Calculated properties

| Formula | Space group | Case | lab value | Functional | Remark | Result |
|---|---|---|---|---|---|---|
| AlGaScN₃ | P3m1 | neutral gallium vacancy, 24-site supercell, all Δμ = 0 relative to the elemental phases | - | DFT-PBEsol | doubtful: it includes the strain energy of another functional's geometry | formation enthalpy 5.82 eV |
| SrTiO3 | P4mm | neutral Sr vacancy, 40-atom cell | - | PW91 | doubtful: the moment doesn't fit the electron count, so bands are partly filled on this k-mesh | cell spin magnetic moment 1.471 Bohr magnetons; maximum site-projected spin moment 0.051 Bohr magnetons |
| ZrTi2N3 | P-3m1 | (10-10) surface, 10.6 Å film | - | DFT (LDA) | - | calculated band gap E_g 0.00 eV |
| Ga₃InSe₃S | P3m1 | arsenic substituting for selenium (site 1 of 3), substituted fraction x = 1/12 | - | hybrid DFT (HSE06) | doubtful | cell spin magnetic moment 0.500 Bohr magnetons; maximum site-projected spin moment 0.121 Bohr magnetons |
| GaAl₅Se₆ | - | nanosheet | - | PBE+D3(BJ) | doubtful | E_vac − E_VBM 5.39 eV |
| SnZrS₄ | Imma | - | - | PET-MAD-S 1.6 (machine-learned potential) | - | bulk modulus B_0 43 GPa |
| Hg₄CdS₅ | R3m | (112̄0)-oriented surface, slab thickness = 8.3 Å | - | DFT-PBEsol | - | mean nearest-neighbour distance 2.470 Å; distance between the top and bottom atomic planes of the slab 6.659 Å; smallest interatomic separation 2.458 Å |
| Ta₂AsP | Imm2 | - | - | DFT-PBEsol | - | DOS within ~0.2 eV of E_F 0.142 states/eV per atom |
| Ti₄CN₃ | Pm3̄m | oxygen substituting for carbon, substituted fraction x = 1/4 | - | DFT-PBEsol | - | DOS within ~0.4 eV of E_F 0.389 states/eV per atom |
| orthorhombic MoGe₂ | - | (010)-oriented surface, slab thickness = 6.9 Å | - | DFT (r2SCAN) | - | DOS within ~0.2 eV of E_F 0.396 states/eV per atom |
| Sn₄Cu₃Au | C2 | - | - | PBE+D3(BJ) | - | DOS within ~0.4 eV of E_F 0.321 states/eV per atom |
| SnTiO₄ | Pmn2₁ | neutral oxygen vacancy (next to 2 Sn and 1 Ti), 24-site supercell, all Δμ = 0 relative to the elemental phases | - | DFT-PBEsol | - | formation enthalpy 3.87 eV |
| ZrHfGe₂O₈ | I4̄ | gallium substituting for germanium (site 2 of 2), substituted fraction x = 1/4 | - | DFT-PBEsol | - | unit-cell edge length a 4.886 Å; unit-cell edge length c 10.48 Å; average nearest-neighbor distance at the 4-coordinate dopant site 1.858 Å; relative variation of the volume per atom 0.838 % |
| Na2BiNbO6 | Fm-3m | - | - | revTPSS | - | atomic volume 13.6 Å³ per atom |
| Bi₂HfSrSb₄ | P4/mmm | - | - | PET-OMat-S (machine-learned potential) | - | atomic volume 28.5 Å³ per atom |
| InSc₃YN₅ | I4mm | - | - | DFT (LDA) | doubtful: it includes the strain energy of another functional's geometry | formation energy -1.74 eV atom⁻¹ |
| GaInSc₂O₆ | R3 | neutral interstitial copper atom, calculated in a cell of 40 atoms | - | DFT-PBE | - | calculated max. energy gap near E_F 2.260 eV; calculated highest occupied to lowest unoccupied eigenvalue gap 0.000 eV |
| HfO2 | P42/nmc | (100) surface, 5.3 Å film | bulk HfO2 (monoclinic, P21/c): band gap 5.8 eV | MS2 | - | calculated band gap E_g 2.68 eV |
| hexagonal H₂CdO₂ | - | nanosheet, 1 ML | - | r²SCAN+D3(BJ) | - | thickness d from the bottommost to the topmost atom 4.148 Å; unit-cell edge length a 3.509 Å |
| Ga₃InTeSe₃ | P3m1 | - | - | PBE+D3(BJ) | doubtful | c44 9.31 GPa; polycrystalline Poisson's ratio ν (Hill average) 0.288 |
| SiGe | Imm2 | - | Si0.5Ge0.5 (alloy, amorphous): optical gap 1.45 eV (film, hydrogenated a-Si,Ge:H, about 50 at.% Ge, glow discharge, Tauc plot) | hybrid DFT (HSE06) | - | calculated max. energy gap near E_F 0.525 eV; calculated highest occupied to lowest unoccupied eigenvalue gap 0.525 eV |
| MgP2SnS6 | C2 | sheet, 1 layer | - | rev-vdW-DF2 | - | cleavage energy E_cl 0.25 J m-2 |
| Ti2CN | R-3m | - | - | r²SCAN+D3(BJ)-ATM+SOC | - | DOS within ~0.4 eV of E_F 0.305 states/eV per atom |
| CdI2-type MgI₂ | - | nanosheet, 1 ML | - | HSE06+D3(BJ) | - | calculated band gap E_g 4.60 eV |
| MoNi | P4/mmm | (110) surface, 5.5 Å film | - | DFT-PBEsol | - | vacuum work function 4.34 eV |
| Ge₉Si | Cm | neutral silicon on the germanium site (site 5 of 9), 30-site supercell, μ_Si at the Si-rich limit | - | DFT (LDA) | doubtful | formation enthalpy 0.05 eV |
| In2Ga2PSb3 | Pmm2 | - | - | DFT-PBE | - | DOS within ~0.4 eV of E_F 0.069 states/eV per atom |
| GaMg₆LiO₈ | P4/mmm | neutral oxygen vacancy (next to 6 Mg), calculated in a cell of 32 atoms | - | HSE06@PBE | doubtful | calculated max. energy gap near E_F 1.707 eV |
| ZnMgSe₂ | R3m | (112̄0)-oriented surface, slab thickness = 6.1 Å | - | DFT-PBEsol | - | calculated band gap E_g 2.27 eV |
| AlYO₃ | R3̄c | - | AlYO3 (orthorhombic distorted perovskite (Pbnm), Pnma): electronic permittivity 3.677 (single crystal, along a, 300 K, spectroscopic ellipsometry) | DFT-PBE | - | mean electronic dielectric constant ε_∞ 4.238 |
| In | Im3̄m | (001)-oriented surface, slab thickness = 7.6 Å | - | DFT-PBE | - | mean nearest-neighbour distance 3.252 Å; distance between the top and bottom atomic planes of the slab 5.568 Å; smallest interatomic separation 3.220 Å |
| Y₃Au₃SeS₅ | R3 | - | - | hybrid DFT (HSE06) | - | calculated band gap E_g 0.84 eV |